Calculated properties

## Zr2SiGeO8 in I-4, #82
DFT (r2SCAN) results
volume per atom: 10.2 A^3/atom

## V2CoNiSi8 in C2/m, #12
AM05 results
remark: doubtful: it includes the strain energy of another functional's geometry
heat of formation: -0.34 eV per atom

## Au2InSn(100) surface in Pmn21, #31, 4.0 Å film
DFT (PBE) results
WF: 4.16 eV

## ZrNi4As2(001) surface in P42/mnm, #136, 9.3 Å film
DFT (PBEsol) results
E_surf: 1.90 J/m^2

## LaRhGe3 in I4mm, (100) surface, 8.8 Å film
DFT (r2SCAN) results
density of states within about 0.2 eV of the Fermi energy: 0.452 states/eV per atom

## C16 Zr2Ni(101) surface in I4/mcm, #140, 8.2 Å film
DFT (r2SCAN) results
WF: 3.51 eV

## SrCa2F6 in I4/mmm
PET-MAD-S 1.6 (machine-learned potential) results
remark: without LO-TO splitting
maximum zone-center phonon frequency (no LO-TO splitting): 405 cm⁻¹

## cubic rubidium borohydride in F-43m, #216
DFT (PBE) results
remark: doubtful
volume per atom: 14.5 A^3/atom

## Mg6SeTe5 in P-3m1, #164
DFT (PBEsol) results
length of lattice vector a: 4.126 angstrom
c-axis lattice parameter: 20.19 angstrom
mass density: 4.814 g/cm³
average nearest-neighbour interatomic distance: 2.907 angstrom
minimum nearest-neighbour distance: 2.818 angstrom

## LaSi2NbO8 in I-4m2, #119
DFT (PBEsol) results
calculated largest energy gap near the Fermi level: 2.367 eV
calculated energy separation between the highest filled and lowest empty states: 2.367 eV

## half-Heusler GdPtBi
PW91+U results
magnetic moment: 2.34 Bohr magnetons per atom
lab value: saturation moment per atom = 2.167 μB (single crystal, in a saturating field, 1.4 K, high-field magnetisation)

## ZnO in F-43m, (110) surface, 4.8 Å film
DFT (PBEsol) results
CBM depth below vacuum: 4.41 eV
lab value: ZnO (wurtzite, P63mc): electron affinity = 4.57 eV (298 K)

## tantalum pentoxide(110) surface in Cmmm, #65, 7.4 Å film
DFT (PBE) results
CBM depth below vacuum: 3.91 eV
lab value: Ta2O5 (phase not stated): electron affinity = 3.3 eV

## Ba2NbTiO6 in P4/mmm, #123, neutral Ba vacancy, 30-atom cell
DFT (PBEsol) results
density of states within about 0.4 eV of the Fermi energy: 0.113 states/eV per atom

## YCuAs2 in P4/nmm, neutral As interstitial, 32-atom cell, from the pure elements
DFT (r2SCAN) results
formation energy E_f: 3.21 eV

## Cs4Tl3InI8 in P-3m1, #164
PET-OMAD-S (machine-learned potential) results
elastic-constant Debye temperature TD: 85.01 K

## TaZrTe4 in P2/m, #10
PBE+D3(BJ) results
average distance from Te to its 3 nearest neighbors: 2.836 angstrom

## KGdO2 in R-3m, #166
PET-OMat-S (machine-learned potential) results
volume per atom: 17.0 A^3/atom

## Co2PtCu4 in R3m, #160, Ag dopant on a Cu site (site 2 of 4), under -3.6% of biaxial strain in the (0001) plane, 25% Ag
DFT (PBEsol) results
length of lattice vector a: 2.485 angstrom
c-axis lattice parameter: 46.06 angstrom
average of the 12 shortest interatomic distances from the doping site: 2.619 angstrom
relative change in mean atomic volume: 3.716 %

## NiIr in P4/mmm, #123
MACE-MPA-0 (machine-learned potential) results
volume per atom: 12.8 A^3/atom

## WMoSe4, Sb dopant on a W site in a sheet, 1 in 6
DFT (PBE) results
substitution energy: 3.96 eV

## Co2Pd in P-3m1, #164, Ni dopant on a Co site, 1 in 18
DFT-LDA results
length of lattice vector a: 2.563 angstrom
c-axis lattice parameter: 6.148 angstrom
average of the 12 shortest interatomic distances from the doping site: 2.533 angstrom
relative change in mean atomic volume: -0.033 %

## In3Ga2Sb2As3 in Cm, #8, neutral H at an interstitial site, 30-atom cell, from the pure elements
DFT (PBE) results
formation energy E_f: 0.82 eV

## In2AlN3(100) surface in Cmc21, #36, 10.3 Å film
DFT (PBE) results
E_surf: 1.42 J/m^2

## α-vanadium pentoxide(010) surface, 17.5 Å film
DFT (PBEsol) results
E_vac − E_VBM: 6.66 eV

## HfTiC in R3m, (11-20) surface, 4.7 Å film
vdW-DF-C09 results
density of states within about 0.2 eV of the Fermi energy: 1.022 states/eV per atom

## WAs(10-10) surface in P63mc, #186, 5.2 Å film
revPBE results
WF: 4.63 eV

## TaNb2CN2(001) surface in Immm, #71, 14.2 Å film
rev-vdW-DF2 results
remark: doubtful: it includes the strain energy of another functional's geometry
E_surf: 2.09 J/m^2

## Cd2SSe in P3m1, #156, neutral Cd vacancy (next to 4 S), 32-atom cell
DFT (r2SCAN) results
average outward displacement of the defect's nearest neighbors: -0.011 angstrom
maximum host-atom displacement: 0.100 angstrom

## CuNi2I6 in C2/m
WC results
remark: not the ground state; doubtful: it includes the strain energy of another functional's geometry
heat of formation: -0.30 eV per atom

## Rb2SnBr4Cl2 in I4/mmm, #139
SevenNet-l3i5 (machine-learned potential) results
volume per atom: 35.2 A^3/atom

## W3MoSi8 in Immm, #71, neutral Si vacancy (site 2 of 3), 36-atom cell, from the pure elements
DFT (PBE) results
formation energy E_f: 2.52 eV